1T-PtS2 (P-3m1), vanadium substitutional on Pt, 25% V-doped | GAM (remark: doubtful: the moment doesn't fit the electron count, so bands are partly filled on this k-mesh) | cell spin magnetic moment: 1.19 μ_B | largest on-site spin moment: 1.606 μ_B
Cu6MnO8 (I4/mmm), Li substitutional on Cu, 1/12 substitution | r²SCAN+rVV10 (remark: doubtful: it includes the strain energy of another functional's geometry) | substitution energy: -1.86 eV
Cu2Zn3 (100) surface (Fdd2), 4.3 Å thin film | BEEF-vdW (remark: doubtful: it includes the strain energy of another functional's geometry) | surface formation energy: 0.75 J m-2
Hf2AlN MAX phase (P63/mmc) | HSE06 (remark: doubtful: it includes the strain energy of another functional's geometry) | E_f: -1.13 eV/atom
CaSnO3 (Pnma), (100) surface, 8.5 Å film | PBEsol | ionization energy: 6.28 eV; vs experimental value: CaSnO3 (Pnma): ionisation energy 8.305 eV (film, 12 nm, in situ UPS)
CuAgAu2In2Al2Te8 (C2) | r2SCAN | E_f: -0.35 eV/atom
Y2Ni2Te (P-6m2) | r2SCAN | cell length a: 4.024 Å | lattice constant c: 7.924 Å
CaMgF4 (C2/c), (010) surface, 10.8 Å film | LDA | electron affinity: 3.34 eV
Ti3S4Se2 (P3m1), Te substituting for Se (site 2 of 2), 1 in 8 | LDA | DOS within ~0.4 eV of EF: 0.310 states/eV per atom
cubic perovskite SrSiO3, Ir substitutional on Si, 25% Ir-doped | PBEsol+SOC (remark: doubtful) | cell spin magnetic moment: 0.373 μ_B | largest on-site spin moment: 0.201 μ_B | largest magnitude of the atomic orbital moment μL: 0.339 μ_B
Sc6RuP2 (10-10) surface (P-62m), 6.2 Å thin film | r2SCAN | DOS within ~0.2 eV of EF: 1.099 states/eV per atom
V4Mo3 (R-3m), (0001) surface, 18.6 Å film | rMS-RPBEl (remark: doubtful: it includes the strain energy of another functional's geometry) | surface formation energy: 3.11 J m-2